When the (100) surface of GaAlN2 in Pmn21 (6.3 Å film) is calculated with PBE+D3(BJ), the electron affinity is 3.53 eV.
We ran PBE on the (11-20) InGaAl2N4 surface in P3m1 (8.1 Å film) and found that its electron affinity is 4.18 eV.
We ran r²SCAN+D3(BJ) on an atomically thin sheet of Ga2TeSe in R3m (2 layers) (remark: doubtful) and found that its electron affinity is 3.72 eV.
We ran PBEsol on the (110) Li2VO2F surface in C2/m (7.9 Å film) and found that its electron affinity is 2.68 eV.
We ran PBEsol on the (100) TiSiO4 surface in C2/m (13.3 Å film) and found that its electron affinity is 4.32 eV.
When the (001) surface of TiO2(B) in C2/m (12.7 Å film) is calculated with PBE, the electron affinity is 4.42 eV. In the lab, TiO2 (rutile, P42/mnm) shows an electron affinity of 3.9 eV (approximate).
We ran LDA on an atomically thin sheet of WMoO6 in Pm (2 layers) (remark: doubtful) and found that its electron affinity is 7.25 eV.
When the (100) surface of In2AlP2Sb in Imm2 (10.5 Å film) is calculated with r2SCAN, the electron affinity is 4.11 eV.
We ran PBEsol on the (11-20) AgCoO2 surface in R-3m (5.7 Å film) and found that its electron affinity is 4.44 eV.
We ran PBE on a film, in (11-20) orientation, of AlBN2 (about 8 Å thick ({110} on the underlying cubic axes), with As for the outermost Al) and found that its electron affinity is 3.23 eV.
When an atomically thin sheet of alpha-GaTe (2 layers) is calculated with PBE+D4 (remark: doubtful: the k-mesh, or the interpolation on it, may be too coarse), the electron affinity is 3.40 eV.
When an atomically thin sheet of 1T-HfSe2 (1 layer) is calculated with MS2, the electron affinity is 5.04 eV.
When the (11-20) Ga2AlAs3 surface in P3m1 (6.1 Å film) is calculated with SCAN, the electron affinity is 4.84 eV.
When the (100) Sr2MgB2O6 surface in C2/m (4.0 Å film) is calculated with r²SCAN+rVV10, the electron affinity is 1.20 eV.
We ran HSE06@PBE on the (10-10) B4 MgO surface (11.4 Å film) and found that its electron affinity is 2.23 eV. Measurements on MgO (Fm-3m) find an electron affinity of 1 eV.
When the (110) chalcopyrite AgInTe2 surface (9.1 Å film) is calculated with r2SCAN, the electron affinity is 4.00 eV.
We ran PBE on the (110) zinc-blende GaP surface in F-43m (11.7 Å film) and found that its electron affinity is 4.12 eV. When it is measured, the electron affinity is 3.45 eV (single crystal, (110) face, cleaved surface, approximate preliminary value, photoemission).
When the (11-20) ScInO3 surface in R3c (10.8 Å film) is calculated with PBE, the electron affinity is 4.40 eV.
We ran LDA on the (11-20) surface of GaBN2 in P3m1 (4.3 Å film) and found that its electron affinity is 4.08 eV.
We ran PBEsol on the (10-10) Sc2InN3 surface in P-3m1 (11.2 Å film) and found that its electron affinity is 3.40 eV.
When the (110) fluorite CdF2 surface in Fm-3m (15.2 Å film) is calculated with r²SCAN+D3(BJ), the electron affinity is 4.04 eV. In the lab, CdF2 (fluorite, Fm-3m) shows an electron affinity of 4 eV (single crystal, photoemission yield).
We ran HSEsol on the (110) NaCl-type SrTe surface (9.4 Å film) and found that its electron affinity is 2.38 eV. Measurements on SrTe (Fm-3m) find an electron affinity of 2.4 eV (temperature dependence of conductivity and thermionic emission).
We ran rev-vdW-DF2 on an atomically thin sheet of Hf3ZrSeS7 and found that its electron affinity is 5.50 eV.
We ran HSE06 on the (010) surface of PdSeS in P21/c (8.5 Å film) and found that its electron affinity is 4.69 eV.